Sb4As2TeS3 [#8], +0.8% uniaxial strain along [010]
functional: r2SCAN+D3(BJ)
volume: 26.1 A^3/atom

CrB-type vanadium monoboride [#63], -2.25% uniaxial strain along [100]
functional: SevenNet-0 (machine-learned potential)
volume: 9.0 A^3/atom
expt.: unstrained VB (Cmcm): volume 9.16 Å³/atom (295 K, diffraction)

LiZrPd2 [#194]
functional: HSE06
volume: 16.6 A^3/atom

Ga2Al5P7 [#160]
functional: SevenNet-l3i5+D3(BJ) (machine-learned potential)
volume: 20.2 A^3/atom

SnSeTe [#24]
functional: PBEsol
remark: doubtful: it relaxed to a cell whose proportions differ from the given one's by over 8%
volume: 33.4 A^3/atom

Sc5Ag4Li [#123]
functional: PBEsol
volume: 19.5 A^3/atom

Ga2O3 [P63/mmc]
functional: AM05
volume: 10.4 A^3/atom
expt.: Ga2O3 (C2/m): volume 10.44 Å³/atom (273 K, diffraction)

LuPd5Al4 [P4/mmm]
functional: PET-OMat-S (machine-learned potential)
volume: 15.6 A^3/atom

Fe4Si3Ge3 [#21]
functional: r2SCAN
volume: 12.5 A^3/atom

BeCaO2 [#122], +0.5% biaxial strain in the (001) plane
functional: PBEsol
volume: 10.1 A^3/atom

La2MoO6 [#121]
functional: WC
volume: 16.2 A^3/atom
expt.: volume 14.85 Å³/atom (diffraction)

Hg2Zn6SeSTe6 [#8]
functional: SevenNet-l3i5 (machine-learned potential)
volume: 29.3 A^3/atom